Benchmark for Na2BaMnP2O8 (P-3m1)

### Lattice constant a
| source | value | notes |
|---|---|---|
| HSE | 5.416 Å | calculated |
| measured | 5.376 Å | trigonal, triangular Mn layers, single crystal X-ray diffraction |

### Lattice constant c
| source | value | notes |
|---|---|---|
| HSE | 7.065 Å | calculated |
| measured | 7.1 Å | trigonal, triangular Mn layers, single crystal X-ray diffraction |